Calculated properties

1. As2CuO4 [P42/mbc, no. 135], +1.5% (110) biaxial strain, out-of-plane dimension fixed: r²SCAN+D3(BJ) magnetic moment 0.14 μ_B/atom [measured: unstrained As2CuO4 (tetragonal trippkeite (schafarzikite type), P42/mbc): saturation moment per atom 0.15 μB (1.85 K, SQUID magnetization)]
2. Se3Zr [P21/m, no. 11]: HSE06+D3 calculated Eg^dir 1.378 eV
3. InPSi [R3m, no. 160]: HSE cell volume per atom 23.7 Å³ per atom
4. Fe2PdNi6 [C2/m]: SevenNet-0 (machine-learned potential) (remark: without LO-TO splitting) highest optical phonon frequency at Γ 269 cm⁻¹
5. SeTaTe3 [Ama2, no. 40]: SevenNet-l3i5 (machine-learned potential) Hill-averaged shear modulus GH 9.73 GPa, modulus of elasticity (Hill average) 25.41 GPa, Poisson's ratio from the Hill-averaged bulk and shear moduli 0.306, longitudinal acoustic velocity (polycrystalline average) 2.194 km/s, transverse acoustic velocity vT in polycrystalline form 1.160 km/s, θD from the mean sound velocity 124.9 K
6. Br6MnSr2 [R-3, no. 148], with the lattice vectors of Ca2MnBr6: PBEsol+DMFT largest screened d-shell local moment in the paramagnetic phase 4.858 Bohr magnetons, maximum short-time (τ = 0) d-shell moment 4.872 Bohr magnetons
7. Cu2PbS4Zn [I-42m, no. 121]: PET-OMat-S (machine-learned potential) lowest zone-center optical phonon frequency (negative if imaginary) 68.38 cm⁻¹
8. Ag2O4Zn [Fd-3m, no. 227]: AM05+U+SOC (remark: doubtful: a missing or small moment may come from starting with too little spin, or none) electronic density of states near the Fermi level (within about 0.4 eV) 1.042 states/eV per atom
9. Sr2ZrPtO6 [I4/m]: r²SCAN cell volume per atom 13.1 Å³ per atom
10. Ca6Eu [R-3, no. 148], +1.2% isotropic strain within the (0001) plane: GGA-PBEsol perpendicular strain ε⊥ along the (0001) normal -0.229 %
11. I4Li2Mg [Cmmm, no. 65]: vdW-DF2 heat of formation -1.68 eV atom⁻¹
12. B3CHf4 [Pm-3m, no. 221]: PET-OMAD-S (machine-learned potential) (remark: without LO-TO splitting) highest optical phonon frequency at Γ 592 cm⁻¹
13. Al2AuCuTe4 [I-4, no. 82], at a pressure of 2 GPa: evGW0@r²SCAN calculated Eg^dir 1.939 eV
14. AgBiCsRb [Ama2, no. 40]: GGA-PBEsol (remark: without LO-TO splitting) highest optical phonon frequency at Γ 168 cm⁻¹
15. Ba2GeHg4O14Si3 [Pm, no. 6]: r²SCAN mh* (harmonic average over directions) 2.437 mₑ
16. SrRh2O6 [P-31m]: HSE magnetic moment 0.44 μ_B/atom
17. Mo11W [Immm, no. 71]: rMS-RPBEl electronic density of states near the Fermi level (within about 0.4 eV) 0.606 states/eV per atom
18. Al3AsB2Sb4 [Cm, no. 8]: GGA-PBEsol cell volume per atom 23.2 Å³ per atom
19. Pb2S2Sb2Te3 [Cm, no. 8]: MACE-MPA-0 (machine-learned potential) heat of formation -0.24 eV atom⁻¹
20. Co4Mn3Pt [R3m, no. 160]: MACE-MPA-0 (machine-learned potential) bulk modulus B0 88 GPa
21. AgAu2Cu2In [P3m1, no. 156]: SevenNet-0 (machine-learned potential) elastic stiffness constant C11 110.2 GPa, elastic stiffness constant C12 111.3 GPa, elastic stiffness constant C13 87.73 GPa, elastic stiffness constant C33 144.7 GPa, elastic stiffness constant C44 -19.56 GPa
22. CFe2Ge2Y2 [C2/m, no. 12]: r²SCAN heat of formation -0.57 eV atom⁻¹
23. AgAlGaNaO4 [C2, no. 5]: SevenNet-l3i5 (machine-learned potential) cell volume per atom 13.4 Å³ per atom
24. Fe5Pb [P4/mmm], spins ferromagnetic: WC magnetic moment 2.02 μ_B/atom
25. CaFeGeO6Sr [P4/nmm, no. 129]: r²SCAN calculated bandgap 0.00 eV
26. K2TaNbO6 [Cm]: WC (remark: doubtful) mh* (harmonic average over directions) 1.674 mₑ
27. As2Ba3P [P-62m, no. 189]: GGA-PBEsol (remark: doubtful: the gap is so narrow that the bands may be inverted) mh* (harmonic average over directions) 0.655 mₑ
28. Al3GaInP5 [R3m, no. 160]: GGA-PBEsol mh* (harmonic average over directions) 0.327 mₑ
29. KLiNb2O6 [Amm2, no. 38]: r²SCAN calculated Eg^dir 3.175 eV
30. Ge4Se3Te [Pm], -1.6% uniaxial strain along [010]: optPBE-vdW (remark: doubtful) electron effective mass 0.33 mₑ
31. CdSe7Zn6 [R3m, no. 160]: HSE elastic stiffness constant C13 35.81 GPa, elastic stiffness constant C33 111.8 GPa, elastic stiffness constant C44 22.84 GPa, Poisson's ratio from the Hill-averaged bulk and shear moduli 0.307, longitudinal acoustic velocity (polycrystalline average) 4.261 km/s, transverse acoustic velocity vT in polycrystalline form 2.249 km/s
32. Co3Si5W [I-4m2, no. 119]: DFT-LDA electronic density of states near the Fermi level (within about 0.2 eV) 0.274 states/eV per atom